PbFCl-type ZrOS / HSE06+D3 / mean atomic volume 13.4 A^3/atom; vs measured: ZrOS (P213): volume = 15.40 Å³/atom (diffraction)
VPt2SSe5 in Cm / r²SCAN+D3(BJ) / mean atomic volume 20.8 A^3/atom
Ta3Cr in Fm-3m / PET-OMat-S (machine-learned potential) / mean atomic volume 16.6 A^3/atom
Pd5AuIn2 in I4/mmm / PET-OMAD-S (machine-learned potential) / mean atomic volume 15.9 A^3/atom
Pd3AuCu4Sn4 in I4mm / DFT (r2SCAN) / mean atomic volume 17.1 A^3/atom
Cu2Ag4ZnO8 in I4/mmm / GAM / mean atomic volume 15.6 A^3/atom
Cd6MgMnS4Se4 in P2/m / PET-OMat-S (machine-learned potential) / mean atomic volume 21.4 A^3/atom
CoNi3Au2Cu2N2 in Fmmm / SevenNet-0 (machine-learned potential) / mean atomic volume 11.7 A^3/atom
B1 BaO / SevenNet-l3i5+D3(BJ) (machine-learned potential) / mean atomic volume 21.6 A^3/atom
Nb2Mo3Se10 in Cm / rVV10 / mean atomic volume 21.8 A^3/atom
ZrPdNiSn in F-43m / DFT (r2SCAN) / mean atomic volume 16.7 A^3/atom
AgSbS in Pnma / hybrid DFT (HSE06) / mean atomic volume 27.5 A^3/atom
Rb2PdF3Cl in Amm2 / DFT (r2SCAN) / mean atomic volume 22.4 A^3/atom
Ta2PdNiSi4 in Pm / DFT (PBEsol) / mean atomic volume 14.4 A^3/atom
MgAlB4 in P6/mmm / DFT (PBEsol) / mean atomic volume 8.9 A^3/atom
Ga2Sn2Bi in P4/mbm / PET-OMat-S (machine-learned potential) / mean atomic volume 26.0 A^3/atom